{"compound": "GaAlN2", "space_group": "P4/mmm", "system": "-0.8% biaxial strain in the (001) plane", "method": "DFT-PBEsol", "static dielectric constant": 30.0}
{"compound": "WMo3S5Se3", "space_group": "Pm", "method": "PBE+D3(BJ)", "static dielectric constant": 13.3}
{"compound": "CdZn2SSe2", "space_group": "P3m1", "system": "at 1 GPa", "method": "DFT-PBEsol", "remark": "doubtful", "static dielectric constant": 10.0}
{"compound": "CaI2", "space_group": "Pnnm", "system": "-0.8% uniaxial strain along [010]", "method": "DFT-PBEsol", "static dielectric constant": 7.8}
{"compound": "HfSiO4", "space_group": "Cmmm", "method": "DFT-PBE", "static dielectric constant": 24.9, "measured": "HfSiO4 (amorphous): static permittivity = 11"}
{"compound": "ScAl2N3", "space_group": "P63mc", "system": "+3.38% shear strain between [1-100] and [11-20]", "method": "DFT (r2SCAN)", "static dielectric constant": 10.2}
{"compound": "BeCd2S2Se", "space_group": "P3m1", "method": "DFT-PBE", "static dielectric constant": 10.0}
{"compound": "tetragonal PbTiO3", "system": "+1.6% uniaxial strain along [001]", "method": "DFT-PBE", "static dielectric constant": 31.1, "measured": "unstrained PbTiO3 (perovskite, P4mm): static permittivity = 200 (approximate value)"}
{"compound": "InAlO3", "space_group": "R3m", "method": "DFT-PBE", "static dielectric constant": 10.6}
{"compound": "NaBiTi2O6", "space_group": "R3", "method": "DFT-PBE", "static dielectric constant": 74.4, "measured": "Bi0.5Na0.5TiO3 (alloy, rhombohedral perovskite, R3c): static permittivity = 525 (ceramic, at 1 MHz)"}
{"compound": "CdZn2S2Se", "space_group": "I-4m2", "method": "DFT-PBEsol", "remark": "doubtful", "static dielectric constant": 9.9}
{"compound": "Al3As2Sb", "space_group": "I-4m2", "method": "PBE+D3", "remark": "doubtful", "static dielectric constant": 12.4}
{"compound": "marcasite-type OsP2", "system": "+2% uniaxial strain along [100], other dimensions held", "method": "DFT (r2SCAN)", "remark": "doubtful", "static dielectric constant": 28.4}
{"compound": "YScGaN3", "space_group": "P3m1", "method": "DFT-PBEsol", "static dielectric constant": 50.3}
{"compound": "BC2N", "space_group": "P2221", "system": "+2% uniaxial strain along [001], other dimensions held", "method": "DFT-PBEsol", "static dielectric constant": 6.8}
{"compound": "2H delafossite CuAlO2", "system": "at 12 GPa", "method": "DFT-PBEsol", "static dielectric constant": 9.6, "measured": "CuAlO2 (R-3m) at ambient pressure: static permittivity = 9.3 (single crystal, in the basal plane, infrared reflectance and fringe fit)"}
{"compound": "antifluorite Li2Te", "space_group": "Fm-3m", "system": "at 2 GPa", "method": "DFT-PBEsol", "static dielectric constant": 7.7}
{"compound": "NaCl-type SrTe", "system": "+1.5% biaxial strain in the (001) plane", "method": "DFT-PBEsol", "static dielectric constant": 12.0}
{"compound": "InScN2", "space_group": "P3m1", "system": "+2% uniaxial strain along [1-100], other dimensions held", "method": "DFT-PBEsol", "static dielectric constant": 13.5}
{"compound": "3C-SiC", "space_group": "F-43m", "method": "DFT-PBEsol", "static dielectric constant": 10.4, "measured": "static permittivity = 10 (3C)"}
{"compound": "Hf3N4", "space_group": "Fd-3m", "method": "DFT-PBE", "remark": "doubtful", "static dielectric constant": 52.5, "measured": "Hf3N4 (amorphous): static permittivity = 30 (film, grown by atomic layer deposition)"}
{"compound": "K2CaC2O6", "space_group": "R-3m", "system": "-0.5% biaxial strain in the (0001) plane", "method": "DFT-PBE", "static dielectric constant": 7.4}
{"compound": "Sr3CaPtO6", "space_group": "R-3c", "method": "DFT-PBE", "static dielectric constant": 14.3}
{"compound": "ScInAlN3", "space_group": "C2/m", "method": "DFT-PBEsol", "static dielectric constant": 35.4}